Q: What does PBE give for a Sn substitutional on Hf (Sn_Hf) in trigonal HfZr2N3 in No. 164 (substituted fraction x = 1/4)?
A: The lattice constant a is 3.272 Å, the lattice parameter c is 7.959 Å, the average distance from the dopant site to its 6 nearest neighbors is 2.376 Å and the ΔV/V (per-atom volumes) is 2.652 %.

When PtCu3 (Pm-3m) is measured, a = 3.717 Å (cubic).
Task: estimate the PBE result for cubic PtCu3 in No. 221.
Answer: lattice constant a 3.728 Å, crystal density 12.36 g cm⁻³, average nearest-neighbor distance ⟨dNN⟩ 2.636 Å and min. internuclear distance 2.636 Å

Task: estimate the PBEsol result for a thin film exposing the (100) face of Cs2NF (slab thickness of about 7 Å, surface indexed in the ordered cell).
Answer: lattice constant a 7.330 Å, unit-cell parameter b 7.479 Å, average nearest-neighbor distance ⟨dNN⟩ 2.549 Å and vertical distance between the top and bottom atoms 5.280 Å

Q: What does PBE give for a Ni substitutional on Zn (Ni_Zn) in monoclinic Zn2Al5 in No. 12 (substituted fraction x = 1/10)?
A: The lattice constant a is 9.535 Å, the unit-cell parameter b is 2.832 Å, the lattice parameter c is 8.333 Å, the average distance from the dopant site to its 12 nearest neighbors is 2.751 Å and the ΔV/V (per-atom volumes) is -1.672 %.

Q: What does r2SCAN give for Ga substituting for Si (next to 3 Mo, 5 Si, 1 Ta and 1 Ti) in TiTaMo2Si8 in C222 (12.5% Ga)?
A: The lattice constant a is 8.313 Å, the unit-cell parameter b is 8.588 Å, the lattice parameter c is 4.716 Å, the average distance from the dopant site to its 10 nearest neighbors is 2.677 Å and the ΔV/V (per-atom volumes) is 1.178 %.

In experiments on HfN (Fm-3m), a = 4.52 Å (experimental value quoted from Structure Reports).
Q: What does PBE give for delta-hafnium nitride?
A: The lattice constant a is 4.542 Å.

Q: What does r2SCAN give for a Cd substitutional on In (Cd_In) (site 2 of 2) in monoclinic ordered In2S2.5Se0.5 in No. 5 (substituted fraction x = 1/16)?
A: The lattice constant a is 11.55 Å, the unit-cell parameter b is 6.642 Å, the lattice parameter c is 7.159 Å, the average distance from the dopant site to its 6 nearest neighbors is 2.701 Å and the ΔV/V (per-atom volumes) is 0.170 %.

Q: What does PBE+D3(BJ) give for monoclinic NbSnS4 in No. 10?
A: The lattice constant a is 5.590 Å, the unit-cell parameter b is 3.507 Å and the lattice parameter c is 6.442 Å.

Task: estimate the PBE result for Y3Ag2 in P4/mbm.
Answer: lattice constant a 8.341 Å, lattice parameter c 3.765 Å, crystal density 6.117 g cm⁻³, average nearest-neighbor distance ⟨dNN⟩ 3.088 Å and min. internuclear distance 2.998 Å

In the lab, Ag (Fm-3m) shows a = 4.1 Å (fcc, 298 K).
Q: What does r2SCAN give for silver?
A: The lattice constant a is 4.103 Å.

Q: What does PBEsol give for an As substitutional on Se (As_Se) in rhombohedral ordered ZnSe0.5Te0.5 in No. 160 (substituted fraction x = 1/7)?
A: The lattice constant a is 4.118 Å, the lattice parameter c is 20.45 Å, the average distance from the dopant site to its 4 nearest neighbors is 2.389 Å and the ΔV/V (per-atom volumes) is -0.509 %.

Task: estimate the PBEsol result for orthorhombic ordered W0.5Mo0.5 in No. 67.
Answer: lattice constant a 3.139 Å, unit-cell parameter b 4.444 Å, lattice parameter c 8.895 Å, crystal density 14.98 g cm⁻³, average nearest-neighbor distance ⟨dNN⟩ 2.715 Å and min. internuclear distance 2.710 Å

Task: estimate the PBE result for a Cl substitutional on O (Cl_O) (site 3 of 4) in orthorhombic LaAgHf2O6 in No. 31 (substituted fraction x = 1/24).
Answer: lattice constant a 8.419 Å, unit-cell parameter b 5.892 Å, lattice parameter c 5.674 Å, average distance from the dopant site to its 2 nearest neighbors 2.564 Å and ΔV/V (per-atom volumes) 3.258 %

Q: What does PBEsol give for triclinic ordered In0.5Ga0.5Sb in No. 1?
A: The lattice constant a is 6.326 Å, the unit-cell parameter b is 7.724 Å and the lattice parameter c is 8.928 Å.

Task: estimate the PBE+D3(BJ) result for rhombohedral BeGeS3 in No. 160.
Answer: lattice constant a 3.423 Å and lattice parameter c 27.47 Å

Q: What does PBEsol give for a Se substitutional on N (Se_N) in rhombohedral Zr3CN in No. 161 (substituted fraction x = 1/6)?
A: The lattice constant a is 5.727 Å, the lattice parameter c is 16.02 Å, the average distance from the dopant site to its 6 nearest neighbors is 2.537 Å and the ΔV/V (per-atom volumes) is 3.915 %.

Q: What does PBE give for YAgPb in P-62m?
A: The lattice constant a is 7.554 Å, the lattice parameter c is 4.567 Å, the crystal density is 8.918 g cm⁻³, the average nearest-neighbor distance ⟨dNN⟩ is 3.008 Å and the mean bond length at the Pb site for 9-fold coordination is 3.083 Å.

Q: What does r2SCAN+D3(BJ) give for Sn9Se17Cl in R3m?
A: The lattice constant a is 11.49 Å and the lattice parameter c is 18.71 Å.

Task: estimate the r2SCAN result for hexagonal Y5Pb3 in No. 193.
Answer: lattice constant a 9.030 Å and lattice parameter c 6.661 Å

In experiments on IrBr3 (C2/m), a = 6.3, b = 10.98, c = 6.34 Å (X-ray diffraction, on the paper's own axes) and the density is 6.82 g/cm³ (monoclinic, 298 K).
Task: estimate the r2SCAN+D3(BJ) result for IrBr3 in C2/m.
Answer: lattice constant a 6.361 Å, unit-cell parameter b 11.02 Å, lattice parameter c 6.343 Å, crystal density 6.798 g cm⁻³, average nearest-neighbor distance ⟨dNN⟩ 2.491 Å and conventional unit cell angle β 108.4 °

Task: estimate the r2SCAN result for NaAlSTe in Pmm2.
Answer: lattice constant a 3.875 Å, unit-cell parameter b 4.192 Å and lattice parameter c 6.917 Å

Task: estimate the PBEsol result for N substituting for C in SnSiC2 in P-4m2 (25% N).
Answer: lattice constant a 3.260 Å, lattice parameter c 4.808 Å, average distance from the dopant site to its 4 nearest neighbors 2.050 Å and ΔV/V (per-atom volumes) -0.862 %

Task: estimate the r2SCAN+D3(BJ) result for P substituting for Te in BiSbSe2Te in R3m (1 in 7).
Answer: lattice constant a 4.141 Å, lattice parameter c 29.80 Å, average distance from the dopant site to its 6 nearest neighbors 3.018 Å and ΔV/V (per-atom volumes) -1.138 %

Q: What does PBE give for a Si substitutional on As (Si_As) in tetragonal Sr2AsH in No. 123 ((001) biaxial strain ε∥ = -1% (ordered-cell indexing), 1 of 8 sublattice sites)?
A: The lattice constant a is 5.045 Å, the lattice parameter c is 4.089 Å, the average distance from the dopant site to its 8 nearest neighbors is 3.239 Å and the ΔV/V (per-atom volumes) is -0.908 %.

Q: What does PBEsol give for tetragonal RuCuAl4 in No. 97?
A: The lattice constant a is 5.951 Å and the lattice parameter c is 5.101 Å.

Task: estimate the PBE result for an In substitutional on Sn (In_Sn) (next to 3 Co and 3 Cu) in trigonal CoAuCu2Sn4 in No. 156 (dopant: In, 25%).
Answer: lattice constant a 4.148 Å, lattice parameter c 10.59 Å and average distance from the dopant site to its 6 nearest neighbors 2.711 Å

Task: estimate the PBE result for rhombohedral ScGaO3 in No. 161.
Answer: lattice constant a 5.229 Å and lattice parameter c 13.96 Å

Task: estimate the PBEsol result for a Mg substitutional on Ca (Mg_Ca) in rhombohedral CaNiH3 in No. 166 (substituted fraction x = 1/7).
Answer: lattice constant a 4.886 Å, lattice parameter c 5.993 Å, average distance from the dopant site to its 12 nearest neighbors 2.446 Å and ΔV/V (per-atom volumes) -2.023 %

Q: What does PBEsol give for a Pd substitutional on Ag (Pd_Ag) in cubic LiAg2Ga in No. 225 (substituted fraction x = 1/16)?
A: The lattice constant a is 6.237 Å, the average distance from the dopant site to its 8 nearest neighbors is 2.649 Å and the ΔV/V (per-atom volumes) is -0.502 %.

Task: estimate the PBEsol result for a Ca substitutional on La (Ca_La) in monoclinic NaLaScNbO6 in No. 12 (substituted fraction x = 1/4) (remark: doubtful: the cells may differ in a second way, such as a distortion that only some of them made, so their differences needn't come from the stated change).
Answer: lattice constant a 7.887 Å, unit-cell parameter b 7.943 Å, lattice parameter c 8.001 Å, average distance from the dopant site to its 8 nearest neighbors 2.668 Å and ΔV/V (per-atom volumes) -0.529 %

Q: What does PBE give for a Sb substitutional on Se (Sb_Se) in tetragonal ordered CuAl0.5Ga0.5Se2 in No. 82 (substituted fraction x = 1/16)?
A: The lattice constant a is 5.669 Å, the lattice parameter c is 11.34 Å, the average distance from the dopant site to its 4 nearest neighbors is 2.571 Å and the ΔV/V (per-atom volumes) is 1.536 %.

Q: What does PBEsol give for a Zr substitutional on Ti (Zr_Ti) in tetragonal HfTi2N3 in No. 139 (dopant: Zr, 10%)?
A: The lattice constant a is 3.075 Å, the lattice parameter c is 13.06 Å, the average distance from the dopant site to its 6 nearest neighbors is 2.227 Å and the ΔV/V (per-atom volumes) is 1.578 %.